Calculated properties

Compound & Symmetry & Case & lab value & Functional & Remark & Calculated band gap [eV] \\
\hline
AsNbOY & P4/nmm & (100) surface, 3.9 Å thick layer & - & HISS & - & 0.0 \\
AlBGaInP4 & Pm & - & - & LDA & - & 0.3 \\
NbSe2IBr & P-1 & sheet, 4 layers & - & HSE06+D3(BJ) & - & 1.8 \\
Hf3TiP5 & Cm & - & - & PBEsol & - & 0.0 \\
Li3As & P63/mmc & (0001) surface, 11.7 Å film & - & PBEsol & - & 1.0 \\
FInSe & C2/m & atomically thin sheet, 1 ML & - & r2SCAN+rVV10 & - & 2.4 \\
MoPtTi3 & Cmcm & - & - & HSE06 & - & 0.0 \\
ordered In0.75Ga0.25Se0.75S0.25 & Pmc21 & atomically thin sheet, thickness of 2 layers & - & vdW-DF2 & - & 1.1 \\
BaSr4Ca8 & C2/m & (100) surface, 12.6 Å film & - & HSE06 & - & 0.0 \\
MnRe3Si4Sr4 & I-42m & - & - & PBEsol+DMFT & not the ground state & 0.0 \\
La2In & Pnma & (001) surface, 19.5 Å film & - & HSE06 & - & 0.0 \\
CuGeO3 (copper germanate) & P21/c & (010) surface, 6.8 Å thick layer & bulk CuGeO3 (Pmma): optical gap 3.5 eV (roughly, at an unstated temperature, from the absorption edge) & HISS & - & 4.4 \\
BiInO2 & P63/mmc & (10-10) surface, 8.7 Å thick layer & - & HSE06 & - & 0.0 \\
ordered SnSe1.5Te0.5 & Pm & - & - & r2SCAN+D3(BJ)-ATM+SOC & - & 0.1 \\
BaO3 & Aea2 & - & - & LDA & - & 2.1 \\
In4NP3 & P3m1 & (11-20) surface, 10.0 Å film & - & r2SCAN & - & 0.9 \\
BaPdZn2 & Cmcm & (001) surface, 3.8 Å film & - & HSE06 & - & 0.0 \\
Ga2MgTe4 & I-42m & (101) surface, 16.1 Å thick layer & - & r2SCAN & - & 1.3 \\
CdHg6S4SeTe2 & Cm & - & - & HSE06 & - & 0.0 \\
CoNiPd & C2/m & (100) surface, 15.9 Å thick layer & - & r2SCAN+rVV10 & - & 0.0 \\
ordered Rb0.5K2.5P & P3m1 & - & - & HSE06 & - & 0.7 \\
MgSc2Zn & Fm-3m & (110) surface, 7.3 Å film & - & BLYP & - & 0.0 \\
AuNb & Cmme & (100) surface, 3.6 Å thick layer & - & r2SCAN & - & 0.0 \\
Fr2PdBr6 & Fm-3m & (111) surface, 18.6 Å film & - & r2SCAN+D3(BJ)+SOC & - & 1.1 \\